Calculated properties

Calculations on LaIr5 [P6/mmm] with DFT (PBEsol) yield a volume of 17.5 Å³ per atom. Experiment gives it a volume of 17.63 Å³/atom (diffraction).

Calculations on PbDy2Te4 [P2/m, #10] with hybrid DFT (HSE06) (remark: 4f levels left out) yield a computed least direct gap of 1.68 eV and a computed band gap with spin-orbit coupling of 1.35 eV.

With DFT (r2SCAN), we obtain for TiNb4Mo3 [Im-3m] a formation energy of -0.07 eV per atom.

With r2SCAN+rVV10, we obtain for K2AgP [Cmcm, #63] a density of 3.29 g/cm³, an energy above competing phases of -45 meV/atom and a cohesive energy of 2.58 eV/atom.

Calculations on Lu24Cu23BO72 [P-1, #2] with r2SCAN+U yield a magnetic moment of 0.00 μB per atom.

Calculations on Sr4Mg3Al5 [P63/mmc, #194] with r2SCAN+rVV10 yield a share of the equilibrium shape on {0001} of 12.3 %.

With DFT (r2SCAN), we obtain for the (103) surface of NiCuZn2 [P4/mmm, #123] (non-spin-polarized) (remark: perhaps lowered by a distortion) a surface energy of 1.45 J/m².

With DFT (r2SCAN), we obtain for Sr2GeO4 [I4/mmm, #139] (non-spin-polarized) a volume of 13.0 Å³ per atom.

With hybrid DFT (HSE06), we obtain for NaTbO2 [I41/amd, #141] (remark: 4f levels left out) a computed band gap of 5.63 eV.

Calculations on the (10-10) surface of Ru with DFT (r2SCAN) yield a surface energy of 3.19 J/m².

Calculations on MgPd7As2 [I4/mmm, #139] with DFT (r2SCAN) yield a density of 9.49 g/cm³, an energy above competing phases of 13 meV/atom, a cohesive energy of 4.08 eV/atom and a states at Fermi level of 0.30 per eV per atom.

Calculations on orthorhombic MgGeN2 [Pna21, #33] with derived from HSE06, and from the study of doping limits (r2SCAN+rVV10, against HSE06's band edges) yield a span between the two doping limits of 2.39 eV.

Calculations on the (312) surface of CdAl4As4Se [I-4, #82] with r2SCAN+rVV10 yield a semilocal ionisation energy of 5.65 eV and a semilocal electron affinity of 3.66 eV.

With r2SCAN+rVV10, we obtain for Mg3Rh2Cu [P-3m1, #164] a magnetic moment of 0.00 μB per atom.

Calculations on the (20-23) surface of Y4SiN3 [P63/mmc, #194] with DFT (r2SCAN) yield a surface energy of 1.49 J/m².

Calculations on Pt3In2 [P63/mmc, #194] with DFT (r2SCAN) yield a density of 14.35 g/cm³, an energy above competing phases of -34 meV/atom, a cohesive energy of 4.95 eV/atom and a states at Fermi level of 0.14 per eV per atom.

With r2SCAN+rVV10, we obtain for Sc5AsSe4 [I4/m, #87] (remark: 95% if the elements aren't told apart) a share of the equilibrium shape on its main form of face of 61 %.

With DFT (r2SCAN), we obtain for the (100) surface of PdAl3 [P21/m] a surface energy of 0.95 J/m².

With DFT (r2SCAN), we obtain for PrBi7Sn6O24 [P1, #1] a bulk modulus of 83 GPa.

Calculations on the (211) surface of Nb6OsAl [Pm-3] with DFT (r2SCAN) yield a surface energy of 2.64 J/m².

Calculations on the (10-10) surface of La3MnGaSe7 [P63] with the study of adsorption in HSE06 (starting from r2SCAN+rVV10's structures) yield an adsorption energy of H by HSE06 of 0.61 eV.

With r2SCAN+rVV10, we obtain for BeGeN2 [Pna21] a formation energy of -0.83 eV per atom.

Calculations on Sr8YMn15Sb16 [Cm] with r2SCAN+rVV10 (remark: the magnetic order is undecided) yield a largest atomic moment of 4.29 μB, a magnetisation of 0.05 T, a size of the spin polarisation at Fermi level of 44 % and a lead of parallel spins over the best other order of -192 meV per magnetic atom.

With SCAN, we obtain for Sr3Ag2 [P4/mbm, #127] a density of 4.74 g/cm³ and a states at Fermi level of 0.77 per eV per atom.

Calculations on Ta2WSn [P42/mmc, #131] with DFT (r2SCAN) yield a volume of 17.8 Å³ per atom.

With DFT (r2SCAN), we obtain for merwinite (Ca3MgSi2O8) a magnetic moment of 0.00 μB per atom.

Calculations on the (151) surface of YSnGe [Cmcm, #63] with DFT (r2SCAN) yield a surface energy of 0.89 J/m².

With r2SCAN+U, we obtain for Ca16AlV15O48 [P-1] (remark: the magnetic order is undecided) a largest atomic moment of 0.82 μB, a magnetisation of 0.14 T and a lead of parallel spins over the best other order of -5 meV per magnetic atom.

With DFT (r2SCAN), we obtain for Zn17FeW18N36 [C2/m, #12] a shear modulus of 102 GPa and a Young's modulus of 275 GPa.

With DFT (r2SCAN), we obtain for Hf4PdCu [Cmmm] a volume of 19.0 Å³ per atom.

Calculations on PrNi5Sn [P63/mmc, #194] with DFT (r2SCAN) yield a density of 8.98 g/cm³, an energy above competing phases of 16 meV/atom and a states at Fermi level of 0.67 per eV per atom.

Calculations on ordered SrZr0.75Ti0.25O3 [P-1, #2] with r2SCAN for the defects, against the other code's G0W0 band edges yield a p-type doping limit above G0W0's valence-band top of 1.63 eV and a n-type doping limit below G0W0's conduction-band bottom of -0.43 eV.